Ge₃SSeTe (space group P3m1, No. 156) was studied in LDA+SOC, where its calculated smallest direct gap equals 0.620 eV. Within PBE+D3(BJ), NbW₃Se₄Te₄ (space group Pm, No. 6) (+4.5% shear strain between [010] and [100]) is found to have a mean distance to the nearest neighbour of 2.603 Å, a shortest distance from Te to its first shell of neighbours of 2.708 Å and a longest distance from Te to its first shell of neighbours of 2.776 Å. Measurements on PtTi (Pm-3m) find a volume of 16.26 Å³/atom (diffraction). Within r2SCAN, β-PtTi is found to have a volume of 15.8 Å³/atom. Within PBE, calcite-type ScBO3 (space group R-3c) (at 6 GPa) (remark: without LO-TO splitting) is found to have a highest zone-center phonon of 1219 cm-1. Within r2SCAN+rVV10, zircon ThGeO₄ (-3% uniaxial strain along [100], other dimensions held) is found to have an energy relative to the unstrained cell of 13.41 meV/atom and a uniaxial stress, positive in tension of -10.44 GPa. Within r2SCAN, β-Ge₃N₄ (space group P6₃/m, No. 176) (-0.8% uniaxial strain along [0001]) is found to have an energy relative to the unstrained cell of 0.987 meV/atom and a uniaxial stress, positive in tension of -3.229 GPa. Within HSE06@PBE, Y₂Si₃N₄O₃ (space group P4̄2₁m, No. 113) is found to have a calculated smallest direct gap of 4.846 eV. Within PBE, InGa₅N₆ (space group R3, No. 146) (-0.8% biaxial strain in the (11-20) plane) is found to have an electron effective mass of 0.13 m_e. FeTi₂S₄ (space group C2/m, No. 12) (+2% biaxial strain in the (001) plane) was studied in PBEsol (remark: doubtful: the average over energy may be far from the value at the Fermi level itself, and can even change the other way), where its density of states within about 0.2 eV of the Fermi level equals 0.562 states/eV per atom. Within LAK, TiMoPt₄ (space group F4̄3m, No. 216) (remark: doubtful: it includes the strain energy of another functional's geometry) is found to have a formation energy of -0.16 eV/atom. Mg2Zn3O5 (space group R3m) (-2.25% biaxial strain in the (11-20) plane) was studied in PBEsol, where its electron effective mass equals 0.23 m_e. GeSi2N4 (space group Pm) (-1.2% biaxial strain in the (100) plane) was studied in GFN1-xTB (tight binding), where its hole mass (harmonic mean over directions) equals 1.956 m_e, its energy relative to the unstrained cell equals 3.361 meV/atom and its mean in-plane stress, positive in tension equals -3.817 GPa. In the lab, LiCl (Fm-3m) shows a band gap of 9.4 eV (rock salt, mostly low-temperature values). rock-salt LiCl (space group Fm-3m) was studied in HSE06@PBE, where its calculated band gap equals 7.76 eV. Pb₃Ti₂SiO₉ (space group P4/mmm, No. 123) (at 10 GPa) was studied in PBEsol, where its electron effective mass equals 0.59 m_e. Within r2SCAN, KCNTe (space group Pbcm, No. 57) is found to have a formation energy of -0.30 eV/atom. ordered MoSe₁.₅Te₀.₅ (space group P3̄m1, No. 164) was studied in LDA (remark: doubtful: it includes the strain energy of another functional's geometry), where its energy relative to the P3m1 order with 6% unlike pairs equals 1.194 meV/atom. Ni2In-type Rb₂S was studied in GW (G0W0@PBE), where its calculated band gap equals 3.64 eV. Within PBE+D3(BJ), BiSbTe3 (space group Pmc21) (+1.6% biaxial strain in the (001) plane) is found to have a volume of 32.9 Å³/atom. Within vdW-DF-cx, alpha-HgI₂ (-2.4% biaxial strain in the (001) plane) (remark: doubtful: it relaxed to a cell whose proportions differ from the given one's by over 8%) is found to have an energy relative to the unstrained cell of 1.899 meV/atom and a mean in-plane stress, positive in tension of -0.327 GPa. TaNb₂P₃ (space group Cm, No. 8) was studied in PBE, where its lowest optical phonon at the zone centre (negative if imaginary) equals 114.5 cm⁻¹. LuSi2TaO8 (space group I-4m2) (on the lattice of LaSi2TaO8) was studied in PBEsol, where its lowest optical phonon at the zone centre (negative if imaginary) equals 138.3 cm⁻¹. TiOHCl (space group Pmm2, No. 25) was studied in LDA, where its magnetic moment equals 0.24 μB/atom. BaSr₂Sn₃O₉ (space group P4/mmm, No. 123) was studied in mBJ, where its calculated smallest direct gap equals 3.230 eV. Within PBEsol, MgAu (space group R3̄m, No. 166) is found to have a density of 9.934 g/cm³, a mean distance to the nearest neighbour of 2.789 Å, a lattice constant a of 3.195 Å, a lattice constant c of 12.55 Å and a mean distance from the Au site to its 12 nearest neighbours of 2.992 Å.